r2SCAN+D3(BJ) predicts that Mo2ReSSe5 (Cm) (at 2 GPa) has a cell parameter a of 5.626 Å, a lattice constant b of 9.736 Å, a c of 6.536 Å, a density of 7.785 g/cm^3, a mean NN distance of 2.451 Å and a shortest Se–neighbor distance in the first coordination shell of 2.503 Å.
r2SCAN gives CoNi<sub>2</sub>O<sub>6</sub>Ta (R3, rhombohedral) a cell parameter a of 5.040 Å, a c of 13.93 Å, a density of 7.372 g/cm^3 and a mean NN distance of 1.944 Å.
r2SCAN gives AgCuZnGeTe4 (I-4) (+2% biaxial strain in the (001) plane) a cell parameter a of 6.251 Å, a c of 11.98 Å, a density of 5.818 g/cm^3, a mean NN distance of 2.616 Å, a shortest Cu–neighbor distance in the first coordination shell of 2.560 Å and a longest Cu–X distance (X = first-shell neighbor) of 2.560 Å.
HSE06 predicts that BeMg<sub>2</sub>Te<sub>5</sub>Zn<sub>2</sub> (I-4m2, tetragonal) (-1.6% uniaxial strain along [110]) has a cell parameter a of 4.302 Å, a c of 31.51 Å, a density of 4.708 g/cm^3, a mean NN distance of 2.643 Å, a shortest Be–neighbor distance in the first coordination shell of 2.515 Å and a longest Be–X distance (X = first-shell neighbor) of 2.515 Å.
PBE+U gives Tl2MnAlF7 (Imma) a cell parameter a of 7.836 Å, a lattice constant b of 10.76 Å and a c of 8.302 Å.
r2SCAN+D3(BJ) gives AgCNO (Cmcm, orthorhombic) (at 4 GPa) a cell parameter a of 3.199 Å, a lattice constant b of 11.14 Å, a c of 5.743 Å, a density of 4.864 g/cm^3, a mean NN distance of 1.433 Å and a shortest O–neighbor distance in the first coordination shell of 1.241 Å. In the lab, AgCNO (Cmcm) shows a = 3.88, b = 10.752, c = 5.804 Å (crystal structure redetermination, on the paper's own axes). In the lab, AgCNO (orthorhombic, Cmcm) at ambient pressure shows a density of 4.107 g/cm³ (single crystal, X-ray density, X-ray diffraction).
PBEsol gives BaNiP<sub>2</sub>V (I-4m2, tetragonal) (-2% biaxial strain in the (001) plane) a cell parameter a of 3.785 Å, a c of 12.77 Å, a density of 5.610 g/cm^3, a mean NN distance of 2.487 Å, a shortest Ba–neighbor distance in the first coordination shell of 3.287 Å and a longest Ba–X distance (X = first-shell neighbor) of 3.785 Å.
r2SCAN predicts that NiPt<sub>2</sub>Ta (I4/mmm, tetragonal) has a cell parameter a of 3.859 Å, a c of 7.800 Å, a density of 18.01 g/cm^3, a mean NN distance of 2.728 Å, a shortest Ni–neighbor distance in the first coordination shell of 2.728 Å and a longest Ni–X distance (X = first-shell neighbor) of 2.743 Å.
rev-vdW-DF2 gives TaW2S4Se2 (Cm) a cell parameter a of 12.56 Å, a lattice constant b of 3.272 Å, a c of 9.794 Å, a density of 8.025 g/cm^3, a mean NN distance of 2.450 Å and an interaxial angle β in the conventional cell of 120.9 °.
r2SCAN predicts that CrRbSe<sub>2</sub> (C2/c, monoclinic) has a cell parameter a of 7.496 Å, a lattice constant b of 12.06 Å, a c of 6.100 Å, a density of 3.894 g/cm^3, a mean NN distance of 2.686 Å and an interaxial angle β in the conventional cell of 113.9 °.
r2SCAN predicts that SrRh6Sn3As (P-6m2) has a cell parameter a of 7.506 Å, a c of 4.011 Å, a density of 9.638 g/cm^3, a mean NN distance of 2.618 Å, a shortest As–neighbor distance in the first coordination shell of 2.483 Å and a longest As–X distance (X = first-shell neighbor) of 2.570 Å.
HSE06 predicts that BaSr2Mg3O6 (C2) has a cell parameter a of 10.02 Å, a lattice constant b of 5.735 Å, a c of 6.602 Å, a density of 4.216 g/cm^3, a mean NN distance of 2.090 Å and an interaxial angle β in the conventional cell of 90.86 °.
rVV10 gives C<sub>17</sub>H<sub>15</sub>NO<sub>4</sub> (P1, triclinic) a cell parameter a of 6.121 Å, a lattice constant b of 7.577 Å, a c of 7.894 Å, a density of 1.444 g/cm^3, a mean NN distance of 1.131 Å and a shortest C–neighbor distance in the first coordination shell of 1.087 Å. Measurements on it find a = 6.472, b = 7.728, c = 7.996 Å (single crystal, 293.15 K, single-crystal X-ray diffraction, on the paper's own axes).
r2SCAN predicts that Sr4Mg4Ga3Sn (Pm) has a cell parameter a of 8.042 Å, a lattice constant b of 4.788 Å, a c of 8.690 Å, a density of 3.849 g/cm^3, a mean NN distance of 3.045 Å and an interaxial angle β in the conventional cell of 90.59 °.
PBEsol predicts that AuCoNa<sub>2</sub>O<sub>4</sub> (Pm, monoclinic) (at 6 GPa) has a cell parameter a of 3.194 Å, a lattice constant b of 5.616 Å, a c of 5.675 Å, a density of 6.225 g/cm^3, a mean NN distance of 1.952 Å and a shortest Au–neighbor distance in the first coordination shell of 1.972 Å.
r2SCAN gives Ca<sub>3</sub>O<sub>7</sub>V<sub>2</sub> (I4/mmm, tetragonal) a cell parameter a of 3.737 Å, a c of 19.46 Å, a density of 4.084 g/cm^3 and a mean NN distance of 2.013 Å.
HSE06 predicts that NaNbO<sub>6</sub>PbSr (F-43m, cubic) has a cell parameter a of 8.152 Å, a density of 6.213 g/cm^3 and a mean NN distance of 2.160 Å.
HSE06+D3 predicts that C<sub>14</sub>H<sub>12</sub>O<sub>8</sub>S<sub>4</sub> (P-1, triclinic) (+1% biaxial strain in the (001) plane) has a cell parameter a of 6.909 Å, a lattice constant b of 8.045 Å, a c of 8.406 Å, a density of 1.639 g/cm^3, a mean NN distance of 1.247 Å and a shortest C–neighbor distance in the first coordination shell of 1.087 Å. In experiments on C14H12O8S4 (P-1), a = 6.867, b = 7.878, c = 8.434 Å (single crystal, 100 K, single-crystal X-ray diffraction, on the paper's own axes).
HSE06 predicts that MgPb<sub>3</sub>S<sub>4</sub> (C2/m, monoclinic) (+1% biaxial strain in the (001) plane) has a cell parameter a of 13.71 Å, a lattice constant b of 4.118 Å, a c of 7.141 Å, a density of 6.492 g/cm^3, a mean NN distance of 2.734 Å and a shortest Mg–neighbor distance in the first coordination shell of 2.627 Å.
r2SCAN predicts that cubic O<sub>3</sub>Y<sub>2</sub> (Ia-3, cubic) has a cell parameter a of 10.61 Å, a density of 5.021 g/cm^3 and a mean NN distance of 2.251 Å. Measurements on it find a = 10.621 Å (cubic) and a density of 5.01 g/cm³ (theoretical density).
PBE+U gives C<sub>6</sub>Eu<sub>3</sub>Fe<sub>2</sub> (P6<sub>3</sub>/m, hexagonal) a cell parameter a of 8.175 Å and a c of 5.272 Å.
r2SCAN gives AlLaNi (C2/m, monoclinic) a cell parameter a of 11.40 Å, a lattice constant b of 4.348 Å, a c of 5.152 Å, a density of 5.955 g/cm^3, a mean NN distance of 2.529 Å and an interaxial angle β in the conventional cell of 101.2 °.
HSE06 predicts that RbKH$_{2}$I$_{4}$ (I422, No. 97) (I422 order with 100% unlike pairs) has a cell parameter a of 8.156 Å, a c of 9.119 Å, a density of 3.472 g/cm^3 and a mean NN distance of 2.380 Å.
HSE06 predicts that Sr2Bi2O2Se3 (C2/m) (-1.5% biaxial strain in the (001) plane) has a cell parameter a of 13.39 Å, a lattice constant b of 4.032 Å, a c of 9.628 Å, a density of 6.549 g/cm^3, a mean NN distance of 2.433 Å and a shortest Sr–neighbor distance in the first coordination shell of 2.455 Å.
r2SCAN+D3(BJ) predicts that NbSe<sub>7</sub>TeW<sub>3</sub> (P3m1, trigonal) (+1.5% uniaxial strain along [1-100]) has a cell parameter a of 3.390 Å, a c of 26.33 Å, a density of 8.480 g/cm^3, a mean NN distance of 2.561 Å, a shortest Nb–neighbor distance in the first coordination shell of 2.554 Å and a longest Nb–X distance (X = first-shell neighbor) of 2.775 Å.
HSE06+D3 gives InGaS3 (Cmc21) a cell parameter a of 3.761 Å, a lattice constant b of 19.51 Å, a c of 6.151 Å, a density of 4.132 g/cm^3 and a mean NN distance of 2.326 Å. Experiment gives it a = 3.811, b = 19.06, c = 6.194 Å (on the paper's own axes).
r2SCAN gives Co6HfTaTiSi6 (Fmm2) (at 10 GPa) a cell parameter a of 5.069 Å, a lattice constant b of 9.457 Å, a c of 15.21 Å, a density of 8.468 g/cm^3, a mean NN distance of 2.291 Å and a shortest Co–neighbor distance in the first coordination shell of 2.163 Å.
PBEsol gives In<sub>2</sub>Se (Pnnm, orthorhombic) a cell parameter a of 11.27 Å, a lattice constant b of 15.22 Å, a c of 3.830 Å, a density of 6.239 g/cm^3, a mean NN distance of 2.808 Å and a minimum nearest-neighbour distance for In of 2.771 Å. In the lab, In2Se (phase not stated) shows a density of 6.17 g/cm³.
HSE06 predicts that F<sub>6</sub>LiTiTl (P312, trigonal) (+1.5% biaxial strain in the (0001) plane) has a cell parameter a of 5.354 Å, a c of 6.028 Å, a density of 4.141 g/cm^3, a mean NN distance of 2.006 Å, a shortest Tl–neighbor distance in the first coordination shell of 2.845 Å and a longest Tl–X distance (X = first-shell neighbor) of 2.845 Å.
r2SCAN gives Al<sub>6</sub>CaSc (P4/mmm, tetragonal) (-1.5% biaxial strain in the (001) plane) a cell parameter a of 4.120 Å, a c of 8.391 Å, a density of 2.878 g/cm^3, a mean NN distance of 2.900 Å, a shortest Sc–neighbor distance in the first coordination shell of 2.895 Å and a longest Sc–X distance (X = first-shell neighbor) of 2.914 Å.
r2SCAN predicts that SrMn2N3 (Cmcm) (-2.25% biaxial strain in the (010) plane) has a cell parameter a of 7.290 Å, a lattice constant b of 9.743 Å, a c of 4.574 Å, a density of 4.897 g/cm^3, a mean NN distance of 1.973 Å and a shortest Mn–neighbor distance in the first coordination shell of 1.759 Å.
r2SCAN gives Cr<sub>4</sub>Mo<sub>2</sub>V<sub>3</sub> (P-3m1, trigonal) a cell parameter a of 4.171 Å, a c of 7.688 Å, a density of 7.923 g/cm^3, a mean NN distance of 2.517 Å, a shortest Cr–neighbor distance in the first coordination shell of 2.471 Å and a longest Cr–X distance (X = first-shell neighbor) of 2.609 Å.